First-principles data

Compound & Symmetry & Case & experiment & Theory & Remark & Result \\
\hline
IrNiSi$_2$ & Pmc2$_1$, orthorhombic & - & - & r2SCAN meta-GGA & - & theoretical band gap 0.0 eV \\
SC16 AlAs & - & - & AlAs (F-43m): band gap = 2.16 eV (approximate) & DFT-LDA & - & theoretical band gap 0.3 eV \\
CoCu$_2$Pd$_3$In$_6$ & P2/m, monoclinic & at the lattice parameters of CoCu$_2$Au$_3$In$_6$ & - & DFT (PBE) & - & net magnetic moment 0.0 μB per atom \\
WV2ReS8 & P-6m2 & - & - & PBE+D3(BJ) & - & formation energy -0.9 eV per atom \\
HfSiC2 & R3m & at 9 GPa & - & AM05 & - & volume 12 Å³ per atom \\
Ag$_2$NiSn & Pmn2$_1$, orthorhombic & (010) in-plane biaxial strain of -2.4% & - & DFT (PBEsol) & - & lattice constant a 4.447 Å; lattice constant b 5.014 Å; lattice constant c 5.722 Å; density 10.23 g/cm³; mean distance to the nearest neighbour 2.729 Å; shortest distance from Ag to its first shell of neighbours 2.752 Å \\
defect chalcopyrite ZnIn$_2$Te$_4$ & - & - & highest zone-centre phonon = 171 cm⁻¹ (far-infrared reflectivity) & PET-OMat-S (machine-learned potential) & without LO-TO splitting & highest zone-center phonon frequency 168 cm⁻¹ \\
zincblende CdTe & - & (110) in-plane biaxial strain of +0.5% & unstrained CdTe (sphalerite, F-43m): band gap = 1.5 eV (at Γ) & DFT (PBE) & - & theoretical band gap 0.5 eV \\
cubic Laves phase Au$_2$Pb & - & (001) in-plane biaxial strain of +0.8% & - & DFT (PBEsol) & doubtful: the k-mesh, or the interpolation on it, may be too coarse & energy relative to the unstrained cell 1.003 meV/atom; mean in-plane stress, positive in tension 0.969 GPa \\
TaWSe$_4$ & P$\bar{6}$m2, hexagonal & - & - & PBE+D3(BJ) & - & volume 20 Å³ per atom \\
ZrNbO$_4$ & P$\bar{4}$m2, tetragonal & - & - & DFT (PBE) & - & density of states within about 0.2 eV of the Fermi level 0.646 states/eV per atom \\
H3TeCCl3 & P21/c & +2% uniaxial strain along [010] & - & r2SCAN+D3(BJ) & - & theoretical band gap 3.3 eV \\
In$_2$AlN$_3$ & R3, rhombohedral & - & - & HSE06@PBE & - & theoretical smallest direct gap 1.663 eV \\
PtCu3 & C2/m & - & - & DFT (PBEsol) & - & density of states within about 0.2 eV of the Fermi level 0.364 states/eV per atom; mean Fermi velocity 6.655 10⁵ m/s \\
A15 V$_3$Ge & - & (001) in-plane biaxial strain of -4.5%, no out-of-plane cell relaxation & - & DFT-LDA & - & density of states within about 0.2 eV of the Fermi level 1.072 states/eV per atom; energy relative to the unstrained cell 79.54 meV/atom; mean in-plane stress, positive in tension -25.94 GPa \\
CdCl2 & - & sheet, +1% biaxial strain in its plane & - & vdW-DF2 & - & ionization potential 8.5 eV \\
Ni$_2$AgCuSn$_4$ & P2/m, monoclinic & - & - & r2SCAN meta-GGA & - & volume 19 Å³ per atom \\
RuFe & Cm, monoclinic & (001) in-plane biaxial strain of +1%, no out-of-plane cell relaxation & - & MACE-MPA-0 (machine-learned potential) & - & energy relative to the unstrained cell 3.235 meV/atom; mean in-plane stress, positive in tension 3.953 GPa \\
YPb$_2$NbO$_6$ & P4/mmm, tetragonal & - & - & DFT (PBEsol) & - & theoretical smallest direct gap 1.055 eV \\
Fe$_4$Co$_3$Pt & Cmmm, orthorhombic & ε_[010] = +1%, uniaxial & - & DFT (PBEsol) & - & longest distance from Fe to its first shell of neighbours 2.859 Å; mean transverse strain -0.344 % \\
ordered W$_{0.5}$Mo$_{0.5}$Se$_2$ & - & nanosheet & - & GFN1-xTB (tight binding) & - & mean in-plane Young's modulus of the sheet 90.07 N/m \\
MoCl$_3$ & - & nanosheet, under an in-plane biaxial strain of +1.2% & - & HSE06@PBE & - & electron affinity 4.3 eV \\
Ga$_2$InHf$_2$N$_5$ & R$\bar{3}$m, rhombohedral & - & - & DFT (PBE) & - & hole mass (harmonic mean over directions) 0.466 m_e \\
RuPdNi2Ge4 & Pm & - & - & MACE-MPA-0 (machine-learned potential) & - & lowest optical phonon at the zone centre (negative if imaginary) 87.36 cm⁻¹ \\